Simulation summary

Task: estimate the r2SCAN+D4 result for AgZn₂AlSO₃ (Cm).
Answer: mean atomic volume 13.7 Å^3/atom

Q: What does PET-OMAD-S (machine-learned potential) give for HfSi₃O₈ (C2/m)?
A: The mean atomic volume is 8.9 Å^3/atom.

Task: estimate the HSE06+D3(BJ) result for LuSc₃C₂F₄ (Cm).
Answer: mean atomic volume 13.2 Å^3/atom

Q: What does optPBE-vdW give for TeSe₂ (C2) (+0.8% uniaxial strain along [010]) (remark: doubtful: it relaxed to a cell whose proportions differ from the given one's by over 8%)?
A: The mean atomic volume is 30.0 Å^3/atom.

Task: estimate the HSEsol result for Hf₂Nb₂CN₃ (P4mm).
Answer: mean atomic volume 11.0 Å^3/atom

Task: estimate the r2SCAN result for L12 MnPt3 (Pm-3m).
Answer: mean atomic volume 14.9 Å^3/atom
When it is measured, the volume is 14.83 Å³/atom (diffraction).

Task: estimate the SOGGA11 result for HfMoSi₂C₄ (P3m1) (+2% biaxial strain in the (0001) plane).
Answer: mean atomic volume 12.7 Å^3/atom

Q: What does r2SCAN give for TiNiGe (Pnma)?
A: The mean atomic volume is 13.7 Å^3/atom.

Q: What does rev-vdW-DF2 give for HfZrCN (R3m)?
A: The mean atomic volume is 12.2 Å^3/atom.

Q: What does PBEsol give for CrCo2Al (Fm-3m) (+1% biaxial strain in the (001) plane)?
A: The mean atomic volume is 11.3 Å^3/atom.

Task: estimate the PET-OMat-S (machine-learned potential) result for B₃As₂Bi (P3m1).
Answer: mean atomic volume 16.3 Å^3/atom

Task: estimate the PET-OMAD-S (machine-learned potential) result for MgTiAg₄ (Cmmm).
Answer: mean atomic volume 16.7 Å^3/atom

Task: estimate the MACE-MPA-0 (machine-learned potential) result for Ti3Cu (P4/mmm).
Answer: mean atomic volume 15.9 Å^3/atom
In the lab, Ti3Cu (P4/mmm) shows a volume of 15.53 Å³/atom (diffraction).

Task: estimate the r2SCAN result for Li₂InGaSe₄ (I4̄) (at 3 GPa).
Answer: mean atomic volume 23.1 Å^3/atom

Q: What does vdW-DF give for LaAg₅ (F4̄3m)?
A: The mean atomic volume is 22.3 Å^3/atom.

Task: estimate the HSE06 result for K₂GaBC₂ (C2/m).
Answer: mean atomic volume 14.7 Å^3/atom

Task: estimate the HSEsol result for Sr₂Zn₄AlGaGe₂ (Amm2).
Answer: mean atomic volume 19.8 Å^3/atom

Q: What does PET-MAD-S 1.6 (machine-learned potential) give for AlB2-type TiB₂ (-1.2% biaxial strain in the (10-10) plane)?
A: The mean atomic volume is 8.3 Å^3/atom.
Experiment gives unstrained TiB2 (P6/mmm) a volume of 8.55 Å³/atom (diffraction).

Q: What does AM05 give for Hf₂Zr₂CN₃ (Pmmm)?
A: The mean atomic volume is 11.8 Å^3/atom.

Task: estimate the r2SCAN result for Cu2Si (Cmcm).
Answer: mean atomic volume 11.9 Å^3/atom

Q: What does r2SCAN+D3(BJ) give for Sc6As2PSe3 (C2/m) (+2.4% uniaxial strain along [100])?
A: The mean atomic volume is 19.9 Å^3/atom.

Q: What does HSE06 give for Tl3TaS4 (I-43m)?
A: The mean atomic volume is 29.7 Å^3/atom.
In the lab, Tl3TaS4 (I-43m) shows a volume of 28.20 Å³/atom (diffraction).

Task: estimate the r2SCAN result for Cs₂KLuCl₆ (Fm3̄m).
Answer: mean atomic volume 34.1 Å^3/atom

Q: What does PET-OMat-S (machine-learned potential) give for Y₂AlN₃ (Immm) (+1.6% biaxial strain in the (010) plane)?
A: The mean atomic volume is 13.1 Å^3/atom.

Task: estimate the r2SCAN result for Sc₂NbB₆ (P6/mmm).
Answer: mean atomic volume 9.6 Å^3/atom

Task: estimate the LDA result for ordered Si₀.₅Sn₀.₅ (Iba2).
Answer: mean atomic volume 23.4 Å^3/atom

Q: What does PET-OMAD-S (machine-learned potential) give for Mg₆SeS₅ (P6̄2m)?
A: The mean atomic volume is 18.0 Å^3/atom.

Q: What does HSE06 give for ordered AlAs₀.₅Sb₀.₅ (P4̄m2) (-1.2% biaxial strain in the (001) plane)?
A: The mean atomic volume is 25.6 Å^3/atom.

Q: What does PBEsol give for Cu₂InBS₄ (I4̄)?
A: The mean atomic volume is 17.1 Å^3/atom.

Q: What does HSE06 give for CdHg₂ZnS₄ (I4̄2m)?
A: The mean atomic volume is 24.2 Å^3/atom.

Q: What does BEEF-vdW give for ScNb₂B₄ (Immm)?
A: The mean atomic volume is 10.8 Å^3/atom.

Task: estimate the LDA result for In₂Bi₂Se₅ (P3̄m1) (-1.5% biaxial strain in the (0001) plane).
Answer: mean atomic volume 25.4 Å^3/atom